DFT results

tetragonal Hf₃GeO₈ (I4̄2m) by r²SCAN => volume 10.8 Å³/atom
tetragonal barium squarate (I4/mcm) by r2SCAN+rVV10 => volume 13.7 Å³/atom; vs experiment: volume 13.94 Å³/atom (diffraction)
SnGeBrF3 (P21) by r2SCAN+rVV10 => volume 20.8 Å³/atom
tetragonal TiGaAl₂ (I4/mmm) by r²SCAN => volume 15.6 Å³/atom
monoclinic Si₃Cl₄F₄ (Cc) by r2SCAN+rVV10 => volume 22.1 Å³/atom
hexagonal Mg₆AuGa₂ (P6̄2c) by r²SCAN => volume 19.5 Å³/atom
orthorhombic ThMn₂Al₂Si (Cmmm) by r²SCAN => volume 17.2 Å³/atom
Ba3AgAuO5 (C2/c) by r²SCAN => volume 17.9 Å³/atom
ZnIn2Se4 (R3m) by r2SCAN+rVV10 => volume 26.1 Å³/atom; vs experiment: ZnIn2Se4 (I-4): volume 26.60 Å³/atom (diffraction)
trigonal MoPoO₄(TeO₃) (P3m1) by r2SCAN+D4 => volume 15.4 Å³/atom
cubic Nb₆CoGe (Pm3̄) by r²SCAN => volume 16.7 Å³/atom
cubic K₃AsO₃ (P2₁3) by r²SCAN => volume 19.4 Å³/atom